Computed values

Compound  Symmetry  Method  Bulk elastic modulus [GPa]  experiment
EuIrGe3  I4mm  revPBE  87  bulk modulus 101.4 GPa (powder, synchrotron XRD in neon)
hcp Ho  -  BLYP  41  bulk modulus 42 GPa (hcp, equation of state fit)
MgCu2-type LaAl2  -  PBEsol, Reuss's bound at 300 K, on the crystal relaxed again in that  68  bulk modulus 69 GPa
cubic BaZrO3  -  BLYP  141  -